formula, space group, method, static εr, observed
BaTm2ZnO5, Pnma, r²SCANh, 17.5, static permittivity = 16.1 (at 9.9 GHz)
CaTa₄O₁₁, P6₃22, PBE0, 36.5, "static permittivity = 52.3 (along c, LCR meter)"